DFT results

* Cu3BiS4 (Pmn21, orthorhombic): HSE calculated band gap Eg 0.00 eV
* Ca2La3Sn3 (P63/mcm, hexagonal), neutral missing Sn atom, 32 atoms per supercell: SCAN+rVV10 (remark: doubtful: the average over energy may be far from the value at the Fermi level itself, and can even change the other way) density of states within about 0.4 eV of the Fermi energy 0.585 states/eV per atom
* orthorhombic NiSe2(100) slab, 12.1 Å thick film: r²SCAN density of states within about 0.2 eV of the Fermi energy 0.709 states/eV per atom
* Ba2LaO3 (Immm, orthorhombic): BEEF-vdW density of states within about 0.2 eV of the Fermi energy 0.294 states/eV per atom
* MgPt5P (P4/mmm, tetragonal), Sb atom occupying a P lattice site, substitution level 1/4: GGA-PBEsol energy of substitution 1.81 eV
* Ba2Zn2O2SeTe (P3m1): GGA-PBEsol elastic Debye temperature θD 238.4 K
* Sc3Pt2In (P4/mmm), (101) surface, 9.4 Å film: GGA-PBEsol surface energy per unit area 1.64 J/m2
* AuAgTe4 (P2/c, monoclinic), neutral antisite Ag on the Au sublattice, 24-atom simulation cell, with respect to the elemental phases: PBEsol+D3(BJ) (remark: doubtful: it includes the strain energy of another functional's geometry) defect formation enthalpy ΔHf 0.30 eV
* CrTe2I (C2/m, monoclinic), two-dimensional (2D) nanosheet, number of layers: 1: r²SCAN+D3(BJ) hole effective mass mh* harmonically averaged over directions 0.350 mₑ, max. atomic spin moment ms 3.289 μB
* TiS2 (I41/amd, tetragonal), Mn atom occupying a Ti lattice site, substitution level 1/8: HISS calculated width of the largest electronic gap close to EF 0.290 eV, calculated HOMO-LUMO gap 0.290 eV, total spin moment per cell 3 μB, max. atomic spin moment ms 3.382 μB; vs expt.: TiS2 (P-3m1): band gap 0.3 eV (give or take 0.1, an indirect gap, at an unstated temperature, by angle-resolved photoemission, on a nearly stoichiometric sample)
* YCu2Zn (Pnma): r²SCAN+SOC density of states within about 0.4 eV of the Fermi energy 0.477 states/eV per atom
* In2Ga3Al2N7 (Cm, monoclinic), neutral missing N atom (next to 3 Ga and 1 In), 42-atom simulation cell, with respect to the elemental phases: mBEEF (remark: doubtful: it includes the strain energy of another functional's geometry) defect formation enthalpy ΔHf 3.22 eV
* MgCd2Se3 (Cm, monoclinic), neutral Mg self-interstitial, 24 atoms per supercell: DSH calculated width of the largest electronic gap close to EF 1.084 eV, calculated HOMO-LUMO gap 0.981 eV
* Ti4TaRu3Cu2(11-20) slab (R3m, rhombohedral), 6.5 Å thick film: HSE work function 4.41 eV
* Tl2SnTe5 (Fmmm, orthorhombic), neutral antisite Tl on the Te sublattice (site 2 of 4), 32-atom simulation cell, with respect to the elemental phases: LDA (remark: doubtful: it includes the strain energy of another functional's geometry) defect formation enthalpy ΔHf 0.01 eV
* cubic BaZrO3, Gd atom occupying a Ba lattice site, 12.5% Gd doping: r²SCAN (remark: doubtful) total spin moment per cell 6.73 μB, max. atomic spin moment ms 6.824 μB
* ilmenite NiTiO3 (R-3), (11-20) surface, 7.5 Å film: GGA-PBEsol (remark: not the ground state) E_vac − E_CBM 5.70 eV
* ScMoC2, slab cut parallel to the (11-20) plane, film thickness ~8 Å, plane indexed on the ordered lattice, Lu replacing the outermost Sc atoms: HSE density of states within about 0.2 eV of the Fermi energy 0.149 states/eV per atom, spin polarisation in the vicinity of the Fermi level 94.05 %, max. atomic spin moment ms 0.665 μB
* CrTi2ZrN4(11-20) slab (R3m, rhombohedral), 6.1 Å thick film: GGA-PBEsol nearest-neighbor distance averaged over all atoms 1.984 Å, height difference between the highest and lowest nuclei in the film 4.677 Å, smallest interatomic separation 1.914 Å
* AuSb(110) slab (Fm-3m, cubic), 6.0 Å thick film: HSE12s calculated band gap Eg 0.00 eV
* Rb2LiTiCl6(10-10) slab (P-3m1, trigonal), 6.0 Å thick film: HSE12s ionisation energy 5.85 eV
* YAuAgAl(110) slab (F-43m, cubic), 4.8 Å thick film: optB88-vdW work function 2.98 eV
* CuIn2AsTe2(100) slab (I-4m2, tetragonal), 4.4 Å thick film: HSE calculated band gap Eg 1.16 eV
* Mo3MnAl2C2 (P3m1), (11-20) surface, 4.4 Å film: r²SCAN density of states within about 0.2 eV of the Fermi energy 0.494 states/eV per atom, spin polarisation in the vicinity of the Fermi level 1.80 %, max. atomic spin moment ms 3.480 μB